Calculated properties

hexagonal Hf15Zr [P-6m2, hexagonal]; r2SCAN; volume per atom 22.4 Å3/atom
tetragonal SrLa5In4 [P4/mmm, tetragonal]; r2SCAN; volume per atom 34.7 Å3/atom
monoclinic Y2Pd2Ag3 [C2/m, monoclinic]; r2SCAN; volume per atom 20.2 Å3/atom
rhombohedral FrBiTe2 [R-3m, rhombohedral]; r2SCAN+rVV10; volume per atom 41.2 Å3/atom
monoclinic Y3Pt4Si2 [C2/m, monoclinic]; r2SCAN; volume per atom 19.3 Å3/atom
Rb3Pm2TmTe6 [C2/m]; r2SCAN+rVV10; volume per atom 37.5 Å3/atom
monoclinic Sr2YPaAs4 [P2/m, monoclinic]; r2SCAN+rVV10; volume per atom 27.5 Å3/atom
tetragonal Sr2Pt3Zn4In [P-4m2, tetragonal]; r2SCAN; volume per atom 20.3 Å3/atom
orthorhombic CuPdSbSe3 [P2_12_12_1, orthorhombic]; r2SCAN; volume per atom 22.9 Å3/atom
orthorhombic SrAg6Sn6 [Immm, orthorhombic]; r2SCAN; volume per atom 22.6 Å3/atom
rhombohedral DyHBr2 [R3m, rhombohedral]; r2SCAN+rVV10; volume per atom 21.9 Å3/atom
trigonal AuBiAs [P3m1, trigonal]; r2SCAN; volume per atom 23.6 Å3/atom
triclinic Mg2InMoO6 [P1, triclinic]; r2SCAN+U; volume per atom 11.1 Å3/atom
triclinic Na3BiO(OH)4·2H2O [P-1, triclinic]; r2SCAN+rVV10; volume per atom 9.5 Å3/atom [experiment: volume 10.13 Å³/atom (diffraction)]
monoclinic Tl2AgUBr8 [P2/m, monoclinic]; r2SCAN+U; volume per atom 38.8 Å3/atom
FrRbCu2Te2 [Cm]; r2SCAN+rVV10; volume per atom 33.7 Å3/atom
triclinic CuZn2F8 [P-1, triclinic]; r2SCAN+rVV10; volume per atom 11.4 Å3/atom
LaVSn3 [P63/mmc]; r2SCAN; volume per atom 25.0 Å3/atom
Y3Ru2Sn3 [C2/m]; r2SCAN; volume per atom 23.7 Å3/atom
monoclinic BaGe2F6 [C2/c, monoclinic]; r2SCAN; volume per atom 16.6 Å3/atom
orthorhombic Mg8Pt2Ge [Immm, orthorhombic]; r2SCAN; volume per atom 18.6 Å3/atom
orthorhombic Ca7SnGe2N2 [Cmmm, orthorhombic]; r2SCAN; volume per atom 22.8 Å3/atom
orthorhombic Y2Co3Ge4 [Cmce, orthorhombic]; r2SCAN; volume per atom 15.9 Å3/atom
ScZrSnC [P63mc]; r2SCAN; volume per atom 18.1 Å3/atom
orthorhombic Cs3MoF8 [Cmc2_1, orthorhombic]; r2SCAN+U; volume per atom 20.0 Å3/atom
monoclinic CoPSe [P2_1/c, monoclinic]; r2SCAN; volume per atom 14.9 Å3/atom
Ag2Al3 [R-3m]; r2SCAN; volume per atom 16.4 Å3/atom
tetragonal La5SbS4 [I4/mmm, tetragonal]; r2SCAN+rVV10; volume per atom 27.3 Å3/atom
orthorhombic Ca3AlN3 [Cmce, orthorhombic]; r2SCAN; volume per atom 14.2 Å3/atom
cubic HfCu4Au [F-43m, cubic]; r2SCAN; volume per atom 13.6 Å3/atom
triclinic AgMgHg2F8 [P-1, triclinic]; r2SCAN; volume per atom 13.7 Å3/atom
C3H14N2O11S2U [P-1]; r2SCAN+rVV10; volume per atom 9.0 Å3/atom [experiment: volume 9.16 Å³/atom (150 K, diffraction)]